- CaCdOS in No. 186: r2SCAN meta-GGA theoretical smallest direct gap 2.212 eV
- Ba2Tl2O5 in No. 46: DFT (PBEsol) volume 18.0 Å³ per atom [experimental value: Ba2Tl2O5 (Pnma): volume = 18.17 Å³/atom (diffraction)]
- Cd2Mg2SSe3 in No. 156: DFT (PBEsol) (remark: doubtful) mean electronic relative permittivity 5.731, long-wavelength refractive index (mean over directions) 2.394
- CoPSe in No. 14, biaxial ε∥ = +1.2%, (100) plane: HSE06 hybrid DFT longest distance from Co to its first shell of neighbours 2.411 Å, strain normal to the (100) plane -0.370 %